Q: What does r2SCAN meta-GGA give for the (010) face of orthorhombic ordered Hf$_{0.5}$Ti$_{0.5}$Si (Pmc2$_{1}$) (15.3-Å-thick slab) (remark: doubtful: it includes the strain energy of another functional's geometry)?
A: The surface energy γ is 2.50 J m⁻².

Q: What does DFT (PBE) give for the (100) face of anti-rutile dititanium nitride (9.9-Å-thick slab)?
A: The mean nearest-neighbour (NN) spacing is 2.054 Å, the slab thickness between the outermost nuclei is 8.879 Å and the minimum interatomic distance is 1.977 Å.

Q: What does DFT (PBE) give for chalcopyrite CuGaTe2 (I-42d)?
A: The computed minimum direct band gap is 0.203 eV.
Experiment gives it a band gap of 1.23 eV (chalcopyrite).

Task: estimate the MACE-MPA-0+D3(BJ) (machine-learned potential) result for the (11$\bar{2}$0) face of wurtzite zinc telluride (P6$_{3}$mc) (6.5-Å-thick slab).
Answer: surface energy γ 0.38 J m⁻²
In the lab, ZnTe (F-43m) shows a surface energy of 0.56 J/m² ((110) face, fracture energy, fracture experiments).

Q: What does PET-OMat-S (machine-learned potential) give for a neutral nitrogen-site vacancy (VN) (site 2 of 3) in rhombohedral ordered Sc$_{0.8}$In$_{0.2}$N (R$\bar{3}$m) (30-atom cell, μ$_{i}$ = μ$_{i}$(pure element))?
A: The energy of formation is 3.63 eV.

Q: What does DFT (PBEsol) give for a (111)-cut slab of gold (approximately 9 Å thick)?
A: The computed electronic band gap is 0.00 eV.

Task: estimate the r2SCAN meta-GGA result for the (11$\bar{2}$0) face of rhombohedral ThPb intermetallic (R$\bar{3}$m) (7.0-Å-thick slab).
Answer: mean nearest-neighbour (NN) spacing 3.309 Å, slab thickness between the outermost nuclei 4.894 Å and minimum interatomic distance 3.288 Å

Q: What does MACE-MPA-0+D3(BJ) (machine-learned potential) give for rhombohedral Sb$_{2}$Se$_{2}$Te (R3m)?
A: The atomic volume is 27.9 A^3/atom.
In the lab, it shows a volume of 28.79 Å³/atom (diffraction).